HfZrSe3Te (No. 156), +2% (0001) biaxial strain, out-of-plane dimension fixed
functional: r²SCAN+rVV10
average nearest-neighbour interatomic distance: 2.732 Å
shortest Se nearest-neighbour distance: 2.675 Å
longest Se–neighbour distance in the first coordination sphere: 2.717 Å

Nb6PdGa (No. 200)
functional: HSE06 hybrid DFT
density of states within about 0.2 eV of the Fermi energy: 1.254 states/eV per atom

Hg3Sb2AsP3 (No. 157)
functional: rVV10
K_0: 22 GPa

VSe2 (vanadium diselenide) (No. 61)
functional: DFT (PBEsol)
wavenumber of the lowest-lying optical phonon at the Brillouin zone centre (negative if imaginary): 48.10 cm⁻¹

GeH3Cl (Cmc21), at 6 GPa
functional: DFT-LDA
remark: without LO-TO splitting
highest phonon wavenumber at q = 0 (without LO–TO splitting): 2201 cm⁻¹

Fr2S3 (Cmc21)
functional: r2SCAN meta-GGA
heat of formation: -1.0 eV per atom

ZnS (zinc sulfide) (No. 156), (10-10)-plane biaxial strain: +2%
functional: PET-MAD-S 1.6 (machine-learned potential)
strain energy per atom: 6.642 meV atom⁻¹
mean biaxial stress (tension positive): 2.632 GPa

RhPd5 (No. 123), (100)-plane biaxial strain: -3%
functional: HSE06 hybrid DFT
theoretical electronic band gap: 0.0 eV

hexagonal GaTe (P63/mmc), -1.2% uniaxial strain along [1-100]
functional: rVV10
wavenumber of the lowest-lying optical phonon at the Brillouin zone centre (negative if imaginary): 16.62 cm⁻¹

YRhPdZn (No. 216)
functional: SevenNet-0 (machine-learned potential)
heat of formation: -0.7 eV per atom

Cr3Si (Pm-3n), -3% biaxial strain in the (111) plane
functional: PET-OMAD-S (machine-learned potential)
strain energy per atom: 32.63 meV atom⁻¹
mean biaxial stress (tension positive): -16.79 GPa

CaScPt2Zn (I-4m2)
functional: BEEF-vdW
density of states within about 0.2 eV of the Fermi energy: 0.503 states/eV per atom

LaIrGe3 (No. 107)
functional: DFT-LDA
V/N: 19 Å^3/atom

TaNb2Si2 (No. 127)
functional: MS1
V/N: 16 Å^3/atom

MnNiO2 (Cmmm), at 8 GPa
functional: PBEsol+DMFT
long-time d-shell moment in the paramagnet (maximum over sites): 4.774 μB
largest instantaneous d-electron local moment: 4.795 μB

Hf2TeSeS8 (No. 2)
functional: DD-RSH-CAM
theoretical electronic band gap: 1.0 eV

PtSSe (No. 156)
functional: BEEF-vdW
remark: doubtful: it relaxed to a cell whose proportions differ from the given one's by over 8%
V/N: 23 Å^3/atom

Ga2Al2BN5 (No. 44)
functional: DFT (PBEsol)
remark: without LO-TO splitting
highest phonon wavenumber at q = 0 (without LO–TO splitting): 945 cm⁻¹

Ca2AuN (R-3m)
functional: DFT (PBEsol)
V/N: 20 Å^3/atom
observed: Ca2AuN (Cmcm): volume = 19.89 Å³/atom (diffraction)

Mg4ZnO5 (No. 139), at a pressure of 6 GPa
functional: r2SCAN meta-GGA
unit-cell parameter a: 2.948 Å
unit cell dimension c: 20.84 Å
volumetric mass density: 4.449 g/cc
average nearest-neighbour interatomic distance: 2.073 Å
shortest Zn nearest-neighbour distance: 2.084 Å
longest Zn–neighbour distance in the first coordination sphere: 2.115 Å

Na2TlInBr4 (No. 10), -3% [100] uniaxial strain
functional: MACE-MPA-0 (machine-learned potential)
wavenumber of the lowest-lying optical phonon at the Brillouin zone centre (negative if imaginary): 24.68 cm⁻¹

SrBaBr2 (No. 166), using the SrCaBr2 cell parameters
functional: MACE-MPA-0 (machine-learned potential)
remark: without LO-TO splitting
highest phonon wavenumber at q = 0 (without LO–TO splitting): 145 cm⁻¹

Ga4NPAs2 (No. 38)
functional: HSE06 hybrid DFT
V/N: 19 Å^3/atom

SnGe2Te3 (No. 8)
functional: HSE06 hybrid DFT
V/N: 30 Å^3/atom

AlB3N3Sb (No. 160), using the AlB3N3As cell parameters
functional: DFT (PBEsol)
wavenumber of the lowest-lying optical phonon at the Brillouin zone centre (negative if imaginary): 47.39 cm⁻¹

Sn3Se2Te (C2/c), on the lattice of Pb3Se2Te
functional: HSE06 hybrid DFT
theoretical electronic band gap: 0.2 eV

Ga2AlAsSb2 (No. 44)
functional: DD-RSH-CAM
theoretical electronic band gap: 1.2 eV

Pt6SiGe3 (No. 12), +0.8% [100] uniaxial strain
functional: HSE06 hybrid DFT
density of states within about 0.2 eV of the Fermi energy: 0.298 states/eV per atom
strain energy per atom: 0.440 meV atom⁻¹
σ (uniaxial, tension positive): 1.107 GPa

K2TlAsCl6 (R3), +0.8% biaxial strain in the (11-20) plane
functional: r2SCAN meta-GGA
V/N: 32 Å^3/atom

SnTiS2Se2 (P3m1)
functional: HSE06 hybrid DFT
theoretical lowest direct bandgap: 0.833 eV

Mn2ReFeB4 (Pm)
functional: DFT (PBEsol)
K_0: 300 GPa

CdZnSSe (No. 156)
functional: r2SCAN meta-GGA
wavenumber of the lowest-lying optical phonon at the Brillouin zone centre (negative if imaginary): 25.90 cm⁻¹